Formula  Space group  Case  Method  Remark  Result  experiment
monoclinic Mg$_{4}$CdZnO$_{6}$  P2/m  under an applied pressure of 12 GPa  HSE06@PBE  -  computed band gap 4.50 eV  -
TiSiO4  P2  -  DFT-PBEsol  -  energy of formation -2.95 eV/atom  -
CuAu-ordered Ga$_{0.5}$Al$_{0.5}$As  P-4m2  -  DFT-PBE  -  volume 23.6 Å³/atom  -
tetragonal TiTaNb$_{2}$N$_{4}$  P4/mmm  -  optB86b-vdW  -  energy of formation -1.29 eV/atom  -
rhombohedral KNiP$_{3}$O$_{9}$  R3  -  DFT-r2SCAN  -  net moment 0.14 μB/atom  -
NbOI2  C2  -1% uniaxial strain along [001]  PBE+D3(BJ)  -  longest distance from Nb to its first shell of neighbours 2.041 Å; mean transverse strain 0.275 %  -
SC16 aluminium arsenide  -  -  MACE-MPA-0 (machine-learned potential)  -  bulk modulus 62 GPa  AlAs (zincblende, F-43m): bulk modulus 74 GPa
Hf2SiGeO8  Imm2  -  LAK  -  computed smallest direct gap 3.340 eV  -
rhombohedral zinc silicon nitride  R-3m  -  MACE-MPA-0 (machine-learned potential)  without LO-TO splitting  top optical phonon 665 cm-1  -
hexagonal Ta$_{2}$NbN$_{3}$  P-62m  shear strain of +1.5% between the [1-100] and [11-20] directions  DFT-PBEsol  -  mean distance to the nearest neighbour 2.080 Å; shortest distance from N to its first shell of neighbours 2.041 Å; longest distance from N to its first shell of neighbours 2.157 Å  -
monoclinic ordered Hf$_{0.5}$Zr$_{0.5}$O$_{2}$  P2$_{1}$/m  +2% biaxial strain parallel to (001), zero out-of-plane strain  DFT-PBEsol  doubtful  hole mass (harmonic mean over directions) 1.237 m_e  -
Hf2Mo3N5  I4/mmm  -  SCAN  doubtful: it includes the strain energy of another functional's geometry  energy of formation -0.93 eV/atom  -
Bi$_{3}$AsSe$_{6}$  -  atomically thin sheet, uniaxial Δa/a$_{0}$ = +1.2%, with a the shortest lattice vector  DFT-PBE  -  transverse strain in the plane -0.330 %  -
tetragonal nickel  I4/mmm  under an applied pressure of 4 GPa  EAM (force field)  -  volume 10.6 Å³/atom  Ni (Fm-3m) at ambient pressure: volume 10.94 Å³/atom (293 K, diffraction)
FePt2Au  P4/mmm  -  EAM (force field)  not the ground state  volume 14.4 Å³/atom  -
orthorhombic Ta$_{2}$NbVO$_{10}$  Pmm2  -  DFT-PBEsol  -  mean electron mass 0.81 m_e  -
LaNbO4  P-4m2  -  revTPSS  -  volume 12.6 Å³/atom  LaNbO4 (C2/c): volume 13.95 Å³/atom (diffraction)
hexagonal LaHg$_{2}$  P6/mmm  at the lattice parameters of LaGa$_{2}$  PET-OMat-S (machine-learned potential)  without LO-TO splitting  top optical phonon 240 cm-1  -
monoclinic Na$_{5}$AgF$_{6}$  P2/m  +1.6% strain applied along the [100] axis  PET-MAD-S 1.6 (machine-learned potential)  -  energy relative to the unstrained cell 0.646 meV/atom; uniaxial stress, positive in tension 1.036 GPa  -
hexagonal LaCrGe$_{3}$  P6$_{3}$/mmc  (11-20) plane strained biaxially by +1.5%  DFT-r2SCAN  -  net moment 0.40 μB/atom  unstrained LaCrGe3 (hexagonal, P63/mmc): saturation moment per atom 0.24 μB (magnetization)
orthorhombic Ni$_{3}$Ag$_{3}$Sn$_{2}$  Pmm2  (010) plane strained biaxially by +1%  DFT-PBEsol  -  volume 15.4 Å³/atom  -
cubic CsRbCuInCl$_{6}$  F-43m  -  DFT (LDA)  -  computed band gap 0.00 eV  -
monoclinic niobium(IV) bromide  C2/m  (100) plane strained biaxially by +3%  rev-vdW-DF2  -  energy relative to the unstrained cell 6.160 meV/atom; mean in-plane stress, positive in tension 1.127 GPa  -
rock-salt zirconium monocarbide  -  -  PBEsol+SOC  -  density of states at the Fermi level 0.145 states/eV per atom  -
tetragonal zinc(II) oxide  P4/nmm  -  DFT (LDA)  doubtful  density of states within about 0.2 eV of the Fermi level 0.056 states/eV per atom  -
alpha-lead monoxide  P4/nmm  -  DFT (LDA)  doubtful: it includes the strain energy of another functional's geometry  energy relative to the Pbcm structure -16.83 meV/atom  -
KO$_{3}$Cl phase II  R3m  -  PBE+D3(BJ)  -  volume 16.5 Å³/atom  KO3Cl (P21/m): volume 17.05 Å³/atom (diffraction)
trigonal NbSnS$_{2}$Se$_{2}$  P3m1  (0001) plane strained biaxially by -1.6%  rev-vdW-DF2  -  density of states within about 0.2 eV of the Fermi level 0.390 states/eV per atom; energy relative to the unstrained cell 5.839 meV/atom; mean in-plane stress, positive in tension -2.576 GPa  -
cubic carbon  Fd-3m  (001) plane strained biaxially by +1%  DFT-r2SCAN  -  computed band gap 3.96 eV  unstrained C (diamond, Fd-3m): band gap 5.45 eV
trigonal lanthanum yttriate  P-3m1  -  DFT-r2SCAN  -  computed smallest direct gap 4.398 eV  -
germanium monoselenide  -  atomically thin sheet, +3% equibiaxial in-plane strain  DFT-PBEsol  without LO-TO splitting  top optical phonon 246 cm-1  -
BiPb2NbO6  Pmm2  -  DFT-PBE  -  volume 17.7 Å³/atom  -